BaS2 (Cmcm) | GGA-PBEsol | volume 31 Å³ per atom [observed: BaS2 (C2/c): volume 29.04 Å³/atom (diffraction)]
trigonal silver copper tin antimonide (Ag<sub>2</sub>Cu<sub>7</sub>Sn<sub>2</sub>Sb) (P3m1) | GGA-PBE | lattice constant a 4.485 Å | lattice constant c 10.98 Å | density 8.853 g/cm³ | mean distance to the nearest neighbour 2.674 Å
monoclinic HfZr<sub>2</sub>SiO<sub>8</sub> (C2/m), -2% [100] uniaxial strain | MS2 | volume 11 Å³ per atom
trigonal antimony trisulfide (P-3m1) | PET-OMat-S+D3(BJ) (machine-learned potential) | bulk modulus 39 GPa [observed: Sb2S3 (Pnma): bulk modulus 27.2 GPa (300 K, synchrotron powder XRD)]
fcc lutetium | revTPSS | density of states within about 0.2 eV of the Fermi level 1.450 states/eV per atom | mean Fermi velocity 3.571 10⁵ m/s
La-123 (La-123), biaxial ε<sub>∥</sub> = +2%, (001) plane | PET-MAD-S 1.6 (machine-learned potential) | energy relative to the unstrained cell 8.769 meV/atom | mean in-plane stress, positive in tension 4.985 GPa
Ba3ZrSn2O9 (P-3m1) | GGA-PBE | mean electron effective mass 0.32 electron masses
rhombohedral Bi<sub>2</sub>Te<sub>2</sub>Se (R-3m), biaxial ε<sub>∥</sub> = -1.5%, (0001) plane | DFT-LDA | energy relative to the unstrained cell 3.305 meV/atom | mean in-plane stress, positive in tension -1.150 GPa
trigonal GeSi<sub>5</sub>C<sub>5</sub>Sn (P3m1), biaxial ε<sub>∥</sub> = +1%, (0001) plane | GFN1-xTB (tight binding) | volume 13 Å³ per atom
TaNbW2Se8 (Pmm2), +0.8% biaxial strain in the (010) plane | rev-vdW-DF2 | longest distance from Ta to its first shell of neighbours 2.599 Å | strain normal to the (010) plane -0.318 %
KNbS3 (R3m) | SevenNet-0 (machine-learned potential) | elastic constant C11 66.66 GPa | elastic constant C12 38.66 GPa | elastic constant C13 31.41 GPa | elastic constant C33 64.38 GPa | elastic constant C44 0.60 GPa
orthorhombic niobium vanadium oxide (NbV<sub>3</sub>O<sub>8</sub>) (Pmmm), applied [100]–[010] shear of +4.5% | GGA-PBEsol | net magnetic moment 0.3 μB per atom
hexagonal Na<sub>2</sub>Pt intermetallic (P6<sub>3</sub>/mmc), biaxial ε<sub>∥</sub> = +1.5%, (10-10) plane | DFT-LDA | volume 20 Å³ per atom
tetragonal La<sub>7</sub>Mn<sub>2</sub>Al intermetallic (P4/mbm) | GGA-PBE | largest spin moment on one atom 2.970 μB
Au2ScGaO4 (P-3m1) | r2SCAN+D3(BJ) | elastic constant C33 439.8 GPa | elastic constant C44 21.98 GPa | Poisson's ratio (Hill average) 0.362 | longitudinal speed of sound in a polycrystal 4.990 km/s | transverse speed of sound in a polycrystal 2.317 km/s | elastic Debye temperature 332.6 K
trigonal ordered In<sub>0.5</sub>Ga<sub>0.5</sub>P<sub>0.5</sub>As<sub>0.5</sub> (P3m1), at a pressure of 1 GPa | GFN1-xTB (tight binding) | volume 24 Å³ per atom
HfOs<sub>2</sub> Laves phase | revTPSS | theoretical band gap 0.0 eV [observed: band gap 0 eV (C14, a metal, no gap)]
Li4NbO4 (I4/m) | revTPSS (remark: doubtful: it includes the strain energy of another functional's geometry) | formation energy -2.1 eV per atom
tetragonal ordered Cd<sub>0.5</sub>Zn<sub>0.5</sub>SnSb<sub>2</sub> (I-4), -2% [100] uniaxial strain | GGA-PBE | volume 34 Å³ per atom
ordered Sn<sub>0.5</sub>Ge<sub>0.5</sub>SSe, two-dimensional structure | HSE | theoretical smallest direct gap 1.131 eV
InAlN2 (Cm) | GGA-PBE | mean electron effective mass 0.17 electron masses
trigonal hafnium zirconium niobium sulfide (HfZrNbS<sub>6</sub>) (P3m1), applied [1-100]–[11-20] shear of +2.4% | PBE+D3(BJ) | density of states within about 0.2 eV of the Fermi level 0.294 states/eV per atom | energy relative to the unstrained cell 2.176 meV/atom | shear stress 1.429 GPa
trigonal SnCSi<sub>2</sub>S<sub>8</sub> (P3m1) | r²SCAN (remark: doubtful: it includes the strain energy of another functional's geometry) | formation energy 0.2 eV per atom
rhombohedral silver sodium bromide (AgNaBr<sub>2</sub>) (R-3m), same cell size and shape as AgNaCl<sub>2</sub> | GGA-PBEsol | theoretical smallest direct gap 2.488 eV